Calculated properties

| compound | symmetry | case | theory | remark | result | experiment |
|---|---|---|---|---|---|---|
| orthorhombic GeS | Pnma | sheet, 2 layers | HSE06@PBE | - | computed minimum vertical band gap 2.155 eV | bulk GeS (Pnma): smallest direct gap = 1.7 eV (single crystal, 20 K, photoreflectance) |
| lonsdaleite (C) | P63/mmc | (10-11) surface, 4.8 Å film, hydrogen-capped | GGA-PBE | - | centre-to-centre vertical distance between the film's highest and lowest atoms other than hydrogen 4.752 Å; d_min (non-H atoms only) 1.528 Å | - |
| monoclinic Ge5Si | Cm, #8 | point defect Si_{Ge} (q = 0) (site 3 of 5), biaxially strained by +1.5% in the (11-20) plane ({110} in cubic notation), cell of 24 atoms, germanium-rich conditions | GGA-PBEsol | - | ΔEf -0.1 eV | - |
| tetragonal ordered Mg0.2Zn0.8O | I4/mmm, #139 | (110) surface plane, 4.3 Å thick | r²SCAN | - | average distance from each atom to its closest neighbor 2.109 Å; height difference between the highest and lowest nuclei in the film 2.201 Å; minimum distance between any two atoms 2.083 Å | - |
| ilmenite-type LiAsO3 | - | point defect Sn_{As}, 1 in every 8 substituted | LDA | - | net magnetic moment of the simulation cell (spin only) 0.999 μB; largest atomic spin magnetic moment 0.078 μB | - |
| GaCsS2-mC16 | C2/c, #15 | (001) surface plane, 13.8 Å thick | GGA-PBE | - | average distance from each atom to its closest neighbor 2.617 Å; height difference between the highest and lowest nuclei in the film 12.76 Å; minimum distance between any two atoms 2.142 Å | - |
| trigonal ordered Sn0.25Si0.75 | P3m1, #156 | - | WC | - | volume per atom 24 Å³ per atom | - |
| tetragonal ZrHfGe2O8 | I-4, #82 | - | r²SCAN | - | E_form -2.9 eV atom⁻¹ | - |
| trigonal ordered PtSe0.25S1.75 | P3m1, #156 | ultrathin sheet, 3 layers thick | LDA | doubtful | ionization energy 5.7 eV | - |
| rutile ZnF2 | P4_2/mnm, #136 | (001) surface plane, 6.3 Å thick | GGA-PBE | - | ionization energy 8.3 eV | - |
| hexagonal NbTiN2 | P-6m2, #187 | point defect V_{Ti} (q = 0), relative to the pure elements, supercell of 36 atoms | GGA-PBE | - | ΔEf 2.8 eV | - |
| TaN | - | film, in (10-10) orientation,, with a thickness of about 8 Å | GGA-PBEsol | - | work function φ 4.4 eV | - |
| orthorhombic CoB | Pnma, #62 | (001) surface plane, 7.8 Å thick | r²SCAN | - | DOS at the Fermi level 0.534 states/eV per atom | - |
| monoclinic GeSi2O6 | C2, #5 | - | HSE06@PBE | - | computed Eg 6.5 eV | - |
| orthorhombic As4S4TeSe | Imm2, #44 | - | r2SCAN+D3(BJ) | - | volume per atom 28 Å³ per atom | - |
| orthorhombic GaMg6Sb | Pmm2, #25 | point defect Mg_{Sb} (q = 0), relative to the pure elements, supercell of 32 atoms | PET-MAD-S 1.6 (machine-learned potential) | - | ΔEf 0.4 eV | - |